When NiCuFe2 (space group No. 166) is calculated with SevenNet-0 (machine-learned potential) (remark: without LO-TO splitting), the highest optical phonon frequency at Γ is 263 cm-1.

We ran Tersoff (force field) on GeSi3 (space group P-4m2) (+1% biaxial strain in the (100) plane) (remark: without LO-TO splitting) and found that its highest optical phonon frequency at Γ is 512 cm-1. When Si0.75Ge0.25 (diamond-type random alloy, Fd-3m) is measured, the highest zone-centre phonon is 502 cm⁻¹ (film, 300 K, Raman scattering).

When IrRuGeSi (space group No. 31) is calculated with SevenNet-0 (machine-learned potential) (remark: without LO-TO splitting), the highest optical phonon frequency at Γ is 321 cm-1.

When PbHgSSe (space group R3m) is calculated with PET-OMAD-S (machine-learned potential) (remark: without LO-TO splitting), the highest optical phonon frequency at Γ is 192 cm-1.

We ran PET-OMat-S (machine-learned potential) on Al4P2AsSb (space group No. 25) (remark: without LO-TO splitting) and found that its highest optical phonon frequency at Γ is 390 cm-1.

When Ni2Ru3Co3 (space group No. 25) is calculated with PET-OMat-S (machine-learned potential) (remark: without LO-TO splitting), the highest optical phonon frequency at Γ is 255 cm-1.

When TaScSr2O6 (space group No. 148) is calculated with PBEsol (remark: without LO-TO splitting), the highest optical phonon frequency at Γ is 828 cm-1.

When alpha-cristobalite SiO2 (at p = 3 GPa) is calculated with non-SCC DFTB (tight binding) (remark: without LO-TO splitting), the highest optical phonon frequency at Γ is 1129 cm-1. When SiO2 (P41212) at ambient pressure is measured, the highest zone-centre phonon is 1196 cm⁻¹ (powder, infrared spectroscopy).